When trigonal ErAgTe2 (P3m1) is calculated with optB86b-vdW, the volume is 31 Å³/atom.
When ScNbFeB2 (Cmmm) is calculated with r2SCAN, the volume is 12 Å³/atom.
When orthorhombic K3AgTe5 (Amm2) is calculated with r²SCAN+rVV10, the volume is 36 Å³/atom.
We ran PBE on monoclinic BeSO4 (Pc) and found that its volume is 12 Å³/atom. In the lab, BeSO4 (I-4) shows a volume of 11.59 Å³/atom (diffraction).
We ran r²SCANh on Mg2ZnWO6 (R3) and found that its volume is 11 Å³/atom.
When rhombohedral CaY3H6 (R-3m) (spin polarization neglected) is calculated with PBE, the volume is 14 Å³/atom.
We ran PBE on PbSiO3 (Pna21) and found that its volume is 17 Å³/atom. Experiment gives PbSiO3 (P2/c) a volume of 14.79 Å³/atom (diffraction).
When monoclinic B2O3 (P2) is calculated with r2SCAN, the volume is 12 Å³/atom. Experimentally, B2O3 (P3121) has a volume of 9.05 Å³/atom (diffraction).
We ran PBE on cubic Li2S and found that its volume is 15 Å³/atom. In the lab, it shows a volume of 15.62 Å³/atom (diffraction).
We ran r2SCAN on MnPtSi (Pnma) and found that its volume is 14 Å³/atom.
When Ru7B3 (P63mc) is calculated with PBE, the volume is 12 Å³/atom. In experiments on it, the volume is 11.37 Å³/atom (diffraction).
When tetragonal BaFe2CmO5 (P4/mmm) is calculated with r²SCAN+U, the volume is 13 Å³/atom.
When TaCoB2 (Pnma) is calculated with PBE, the volume is 10 Å³/atom.
When NiPd (P4/nmm) is calculated with r2SCAN, the volume is 13 Å³/atom.
When L10 CrPt is calculated with PBE, the volume is 15 Å³/atom.
We ran r²SCAN+rVV10 on K2CuCl3 (Pnma) and found that its volume is 25 Å³/atom.
When hexagonal GaAlSiO4 (P63) is calculated with r2SCAN, the volume is 14 Å³/atom.
We ran r2SCAN on ZrVGe (I4/mmm) and found that its volume is 17 Å³/atom.
When hexagonal LiCaP (P-62m) is calculated with PBE, the volume is 19 Å³/atom.
We ran r²SCAN+rVV10 on orthorhombic Si2H6Te (Fmm2) and found that its volume is 16 Å³/atom.
When triclinic ScTi4Cl10 (P1) is calculated with r²SCAN+U+rVV10, the volume is 23 Å³/atom.
We ran r²SCAN+U on tetragonal FeIF (P42/mmc) and found that its volume is 22 Å³/atom.
When monoclinic HgNi3O6 (C2/m) is calculated with r2SCAN, the volume is 12 Å³/atom.
We ran optB88-vdW on Tl2Hg3S4 (C2) and found that its volume is 27 Å³/atom. In experiments on Tl2Hg3S4 (C2/c), the volume is 25.07 Å³/atom (293 K, diffraction).